Calculated properties

Formula, Space group, Functional, Result, lab value
hexagonal WMoP2I2, P-6m2, LDA, formation energy per atom 0.06 eV per atom, -
rock-salt InN, Fm-3m, LDA, compression modulus 195 GPa, bulk modulus = 170 GPa